Computed values

Experimentally, Sn (I4/mmm) has a volume of 29.51 Å³/atom (diffraction). At the SevenNet-l3i5 (machine-learned potential) level, bct Sn (I4/mmm) shows a V/N of 28.1 Å^3/atom.

According to DFT (LDA), Sn₂WTeS₈ (Pmm2) (remark: doubtful: the cells may differ in a second way, such as a distortion that only some of them made, so their differences needn't come from the stated change) has a D(E) averaged from about 0.4 eV below to about 0.4 eV above E_F of 0.333 states/eV per atom.

According to LAK, SnPd₄Te₅Se₅ (P3m1) has a theoretical electronic band gap of 0.00 eV.

At the DFT (r2SCAN) level, WTiO₄ (Cmmm) shows an E_f of -2.62 eV atom⁻¹.